Simulation summary

With r²SCAN+D3(BJ), we obtain for C7H3ClN2O2 in P-1, triclinic (+1.5% biaxial strain in the (001) plane) a V/N of 12.4 Å^3/atom. In experiments on unstrained C7H3ClN2O2 (P-1), the volume is 12.91 Å³/atom (294 K, diffraction).

With PET-OMat-S (machine-learned potential), we obtain for La2PdPtGe2N2 in P-4m2, tetragonal (+0.8% uniaxial strain along [110]) a V/N of 17.9 Å^3/atom.